Calculated properties

hybrid DFT (HSE06) predicts that WBaF6 in R-3m, #166 (constrained to the BaPbF6 lattice) (remark: doubtful: a missing or small moment may come from starting with too little spin, or none) has a calculated direct band gap of 1.577 eV. DFT-PBEsol predicts that Zr4Sc in I4/m, #87 has a calculated VBM–CBM gap of 0.0 eV. SevenNet-0+D3(BJ) (machine-learned potential) predicts that GeZrSnO6 in Cm has a volume of 12 Å³/atom. DFT (r2SCAN) gives NbSbO5 in P4/n a lowest q = 0 optical phonon frequency ν_opt (minus sign if imaginary) of 73.14 cm-1. PBEsol+SOC predicts that NdGeBi in Cmcm, #63 has a density of states within about 0.2 eV of the Fermi energy of 1.780 states/eV per atom, a largest on-site spin moment of 3.027 μB and a largest magnitude of the atomic orbital moment μ_L of 2.243 μB. SevenNet-l3i5+D3(BJ) (machine-learned potential) predicts that Cu2ScLaO4 in P-3m1, #164 has a volume of 15 Å³/atom. DFT-PBEsol predicts that CGeSi3 in R3m, #160 has a volume of 16 Å³/atom. DFT-PBEsol predicts that NiBa in P63/mmc, #194 (constrained to the BaPt lattice) has a net magnetization of 0.0 μB/atom. SevenNet-l3i5 (machine-learned potential) predicts that Zn2LaBaSi2 in P-3m1, #164 ((0001) biaxial strain, ε = +2%) (remark: without LO-TO splitting) has an ω_max(Γ) of 221 cm-1. PET-OMAD-S (machine-learned potential) predicts that TiSe in P63/mmc, #194 (ε_[0001] = +0.5%, uniaxial) has a volume of 17 Å³/atom. Experiment gives unstrained TiSe (P63/mmc) a volume of 17.06 Å³/atom (diffraction). hybrid DFT (HSE06) gives Ag2BaGe2 in I4/mmm, #139 a density of states within about 0.2 eV of the Fermi energy of 0.321 states/eV per atom. DFT (r2SCAN) predicts that RbKSc2S4 in P-6m2 has an enthalpy of formation of -2.0 eV/atom.